Benchmark for AlB2-type ZrB2 (P6/mmm)

C33
- experiment: 436 GPa (hexagonal)
- calculated, DFT (LDA): 470.9 GPa
- calculated, vdW-DF-cx: 440 GPa
- calculated, DFT-HSE06: 468.9 GPa
- calculated, MS2: 438 GPa
- calculated, DFT-r2SCAN: 441 GPa
- calculated, RPBE: 415 GPa
- calculated, SCAN: 436 GPa
- calculated, DFT-PBEsol: 453.7 GPa
- calculated, PBE+D3: 454 GPa
- calculated, PET-OMAD-S (machine-learned potential): 356.6 GPa
- calculated, DFT-PBE: 431 GPa
- calculated, PET-OMat-S (machine-learned potential): 408.8 GPa
- calculated, optB86b-vdW: 434 GPa
- calculated, revPBE: 419 GPa

Lattice thermal conductivity at 300 K
- experiment: 60 W/(m K) (thermal conductivity, hexagonal, 293 K)
- calculated, DFT-r2SCAN: 90 W/(m K)

Lattice constant a
- experiment: 3.169 Å (hexagonal)
- experiment: 3.17 Å (polycrystal, X-ray diffraction)
- experiment: 3.167 Å (AlB2-type hexagonal (C32), ceramic, X-ray diffraction)
- experiment: 3.168 Å (AlB2 type)
- calculated, revPBE: 3.183 Å
- calculated, vdW-DF-cx: 3.165 Å
- calculated, r2SCANh: 3.164 Å
- calculated, optB88-vdW: 3.169 Å
- calculated, PBE0: 3.159 Å
- calculated, PBE+D3: 3.145 Å
- calculated, DFT (LDA): 3.129 Å
- calculated, DFT-PBEsol: 3.155 Å
- calculated, DFT-PBE: 3.171 Å
- calculated, MS2: 3.148 Å
- calculated, DFT-HSE06: 3.159 Å
- calculated, B3LYP: 3.17 Å
- calculated, DFT-r2SCAN: 3.168 Å
- calculated, SCAN: 3.162 Å